Calculated properties

We ran DFT (r2SCAN) on Zn2Pt3O8 (P2/m) and found that its magnetic moment is 0.00 μB/atom.
When trigonal CaBr2 (No. 164) is calculated with r2SCAN+rVV10, the magnetic moment is 0.00 μB/atom.
We ran DFT (r2SCAN) on hexagonal DyAlO3 (No. 194) and found that its volume is 11.7 Å³/atom.
We ran r2SCAN+rVV10 on tetragonal LaIr2Al2B (No. 123) and found that its formation energy is -0.71 eV/atom.
When rhombohedral HfSe2 (No. 166) is calculated with r2SCAN+D4, the electron effective mass is 0.45 m_e.
We ran DFT (r2SCAN) on rock salt ZnO and found that its mean linear thermal expansion at 300 K in the full quasi-harmonic approximation by r2SCAN is 15.2 10⁻⁶/K, its share of the positive part of the expansion at 300 K that modes with a negative Grüneisen parameter cancel, by r2SCAN is 0.0 % and its mismatch between 17 × 10⁻⁶/K and the mean linear thermal expansion at 300 K by r2SCAN is 3.1 10⁻⁶/K. As measured, ZnO (Fm-3m) has a linear thermal expansion coefficient of 15.9 10⁻⁶/K (nanostructure, 298 K, X-ray powder diffraction).
We ran PET-OMat, Reuss's bound at 300 K, on a structure that the potential relaxed and DFT didn't on orthorhombic MnCrO4 (No. 65) and found that its Reuss bulk modulus at 300 K by a learned potential is 176.8 GPa.
When tetragonal RhIn3 (No. 136) is calculated with DFT (r2SCAN), the magnetic moment is 0.00 μB/atom.
When rhombohedral LiOCN (No. 160) is calculated with rev-vdW-DF2, the calculated band gap is 4.71 eV.
When tetragonal ZnAu2O4 (No. 88) is calculated with DFT (r2SCAN), the formation energy is -0.56 eV/atom.
We ran r2SCAN+rVV10 on monoclinic La6B2N7 (No. 12) and found that its spin polarisation of the current, negative for the minority spin is 0.0 %, its root-mean-square Fermi velocity is 3.99 10⁵ m/s, its lowest plasma frequency of any direction is 0.59 eV, its resistivity times mean free path is 92.0 10⁻¹⁶ Ω m², its resistivity times mean free path, along the best axis is 40.3 10⁻¹⁶ Ω m² and its resistivity times mean free path, along the worst axis is 466.4 10⁻¹⁶ Ω m².
We ran DFT (r2SCAN) on tetragonal Ni2Be4P (No. 123) and found that its density is 4.36 g/cm³, its cohesive energy is 4.20 eV/atom and its states at Fermi level is 0.241 per eV per atom.
We ran DFT (r2SCAN) on Li2MgSi (P63mc) and found that its magnetic moment is 0.00 μB/atom.
When cubic CaMgIn2 (No. 225) is calculated with hybrid DFT (HSE06), the volume is 25.6 Å³/atom.
When cubic Ti6AuIn (No. 225) is calculated with DFT (r2SCAN), the largest atomic moment is 1.08 μB, the magnetisation is 0.65 T, the size of the spin polarisation at Fermi level is 60 % and the lead of parallel spins over the best other order is 12.6 meV per magnetic atom.
When Li3F2 (P-3m1) is calculated with r2SCAN+rVV10, the volume is 10.1 Å³/atom.
When orthorhombic KLu2F7 (No. 65) is calculated with DFT (r2SCAN), the density is 5.40 g/cm³, the energy above competing phases is 33 meV/atom and the cohesive energy is 5.69 eV/atom.
We ran DD-r2SCANH with spin-orbit coupling on TlSH (P21/m) and found that its calculated band gap is 1.71 eV.
When trigonal Sc2HfHg3C2 (No. 164) is calculated with r2SCAN+rVV10, the formation energy is -0.62 eV/atom.
We ran DFT (r2SCAN) on orthorhombic HfMoRe (No. 74) and found that its volume is 17.5 Å³/atom.
We ran r2SCAN+rVV10 on orthorhombic InAlSe3 (No. 36) and found that its hole mass in the heaviest direction is 2.68 mₑ, its holes' distance to the next band at their edge is 0.41 eV, its electrons' least distance to the next band, among the states near their edge is 0.99 eV, its holes' least distance to the next band, among the states near their edge is 0.03 eV, its distance from the electrons' edge to the other spin's is 0.00 eV and its distance from the holes' edge to the other spin's is 0.00 eV.
When tetragonal Li5CuSi2 (No. 115) is calculated with DFT (r2SCAN), the volume is 13.4 Å³/atom.
When Na3AlH6 (P21/c) is calculated with hybrid DFT (HSE06), the calculated least direct gap is 4.06 eV.
When cubic LiTe7 (No. 221) is calculated with r2SCAN+rVV10, the formation energy is -0.18 eV/atom.